## CsSmO2 in P6_3/mmc, no. 194
r2SCAN results
formation energy per atom: -2.82 eV/atom

## orthorhombic ZnSiN2 in Pna2_1, no. 33
r2SCAN+D4 results
formation energy per atom: -1.03 eV/atom

## Zn2SnSiN4 in Pmn21
r2SCAN results
formation energy per atom: -0.51 eV/atom

## CuIn2AsS2 in I-4m2, no. 119
r2SCAN+rVV10 results
formation energy per atom: -0.51 eV/atom

## BaCu6P2 in P4/mmm, no. 123
r2SCAN results
formation energy per atom: -0.38 eV/atom

## Co4ZnGa11 in P2/m, no. 10
r2SCAN results
formation energy per atom: -0.19 eV/atom

## BaCa(CO3)2 in P21/m
r2SCAN results
formation energy per atom: -2.44 eV/atom

## ordered Ga0.125Al0.875P in F-43m, no. 216
r2SCAN+rVV10 results
formation energy per atom: -0.70 eV/atom

## L12 MgPt3
r2SCAN results
formation energy per atom: -0.63 eV/atom
experiment: formation enthalpy = -178 kJ/mol, or -0.4612 eV/atom (powder, 298 K, solution calorimetry in tin)

## Sr3In in P6_3/m, no. 176
r2SCAN results
formation energy per atom: -0.33 eV/atom

## KTiNbO5 in Pnma
r2SCAN+rVV10 results
formation energy per atom: -3.02 eV/atom

## La4Cu2O in C2/m, no. 12
r2SCAN+rVV10 results
formation energy per atom: -0.94 eV/atom

## Li4IrO5 in I4/m, no. 87
r2SCAN results
formation energy per atom: -1.64 eV/atom

## Ni3In7 in Im-3m
r2SCAN results
formation energy per atom: -0.18 eV/atom
experiment: formation enthalpy = -176.9 kJ/mol (298.15 K, experimental value quoted from Schmid)

## CuAl2-type Ta2Ni in I4/mcm
r2SCAN results
formation energy per atom: -0.25 eV/atom

## YPdGe2 in Immm, no. 71
r2SCAN results
formation energy per atom: -0.80 eV/atom